Computed values

* C$_{4}$H$_{12}$Br$_{4}$FeAs (space group F-43m): rVV10 magnetization M 0.23 μ_B/atom
* Rh7Ni2 (space group P-31m): HSE06 magnetization M 0.51 μ_B/atom
* Mn$_{3}$Sn$_{2}$Se$_{2}$ (space group R-3m): SCAN (remark: doubtful: it relaxed to a cell whose proportions differ from the given one's by over 8%) magnetization M 1.48 μ_B/atom
* ZnNi$_{5}$ (space group Cmmm), +1.5% uniaxial strain parallel to [100]: HSE06 magnetization M 0.57 μ_B/atom
* Ca$_{2}$OsBiO$_{6}$ (space group R-3), -2% (0001) biaxial strain: r2SCAN magnetization M 0.30 μ_B/atom
* Fe$_{2}$Rh$_{3}$Ge (space group P-3m1), same cell size and shape as Fe$_{2}$Co$_{3}$Ge: r²SCAN-L magnetization M 1.24 μ_B/atom
* MnRh$_{2}$Ga (space group Fm-3m): r2SCAN magnetization M 1.09 μ_B/atom
* cubic BaFeO$_{3}$, -2.4% uniaxial strain parallel to [111]: SCAN magnetization M 0.80 μ_B/atom; vs experiment: unstrained BaFeO3 (cubic perovskite, Pm-3m): saturation moment per atom = 0.7 μB (powder, in a saturating field, magnetisation)
* C$_{2}$H$_{4}$N$_{2}$NiO$_{4}$ (space group P2$_{1}$/c): N12 (remark: not the ground state) magnetization M 0.15 μ_B/atom
* Pd$_{3}$NiCu$_{2}$ (space group P4/mmm): PBEsol+SOC magnetization M 0.22 μ_B/atom
* KNiGaF6 (space group P312): HSE06 magnetization M 0.22 μ_B/atom
* Zr$_{4}$CrN$_{5}$ (space group R-3m): rev-vdW-DF2 magnetization M 0.21 μ_B/atom
* Ni$_{7}$Pt$_{2}$ (space group P-62m): PBEsol magnetization M 0.59 μ_B/atom
* HfPtVS$_{6}$ (space group P312), same cell size and shape as HfZrVS$_{6}$: vdW-DF-C09 magnetization M 0.11 μ_B/atom
* Ni$_{5}$Ge (space group C2/m), +2% biaxial strain in (100), no Poisson relaxation: r2SCAN magnetization M 0.31 μ_B/atom
* Mn$_{2}$Pd$_{8}$Ga (space group C2/m): PBEsol (remark: not the ground state) magnetization M 0.83 μ_B/atom
* SrV$_{10}$O$_{15}$ (space group Cmce): PBEsol+SOC magnetization M 0.23 μ_B/atom
* Co2Pt3Ni2 (space group I4mm), -1.2% uniaxial strain along [110]: SOGGA magnetization M 0.85 μ_B/atom
* RuPt$_{2}$AgCu$_{4}$ (space group R-3m): GAM magnetization M 0.29 μ_B/atom
* Mo2VTe6 (space group C2/m): optB88-vdW magnetization M 0.18 μ_B/atom
* Fe$_{3}$Al$_{2}$ (space group Fdd2): r2SCAN magnetization M 1.42 μ_B/atom
* Fe$_{6}$Cu$_{3}$PdNi$_{2}$ (space group P4/mmm), -2.25% biaxial strain in (001), no Poisson relaxation: HSE06 magnetization M 1.64 μ_B/atom
* Ti$_{2}$MnRu$_{3}$ (space group P4/mmm), same cell size and shape as V$_{2}$MnRu$_{3}$: r2SCAN magnetization M 0.59 μ_B/atom
* FeIr$_{4}$Ni$_{4}$ (space group I4/mmm), same cell size and shape as FeCo$_{4}$Ni$_{4}$: r2SCAN magnetization M 0.47 μ_B/atom
* NdSF (space group P4/nmm): HSE06 magnetization M 1.00 μ_B/atom
* FeNi2B (space group Pnma), +0.5% biaxial strain in the (001) plane: r2SCAN magnetization M 0.79 μ_B/atom
* Ti$_{5}$MoFe$_{6}$ (space group Immm), +1.2% uniaxial strain parallel to [100]: r2SCAN (remark: doubtful) magnetization M 0.18 μ_B/atom
* Li$_{2}$PbMnCl$_{6}$ (space group P-1), up-up-down spin configuration: HSE06 magnetization M 0.17 μ_B/atom
* Co$_{4}$Pt$_{5}$Ni (space group P4/mmm), under an applied pressure of 1.5 GPa: PBEsol magnetization M 0.99 μ_B/atom
* Rh5Mn (space group P-3m1): optPBE-vdW magnetization M 0.31 μ_B/atom
* Nb$_{3}$WFe$_{2}$ (space group P4/mmm), collinear AFM, moments changing sign from one (110) plane to the next: LDA magnetization M 0.00 μ_B/atom
* Cr$_{2}$O$_{3}$ (space group Immm), magnetic configuration: parallel: PBEsol+U magnetization M 1.20 μ_B/atom